When unstrained CoSe2 (Pa-3) is measured, the volume is 16.76 Å³/atom (diffraction).
Q: What does PBE give for cubic CoSe2 (Pa-3) (-1% uniaxial strain along [111])?
A: The volume is 16.7 Å^3/atom.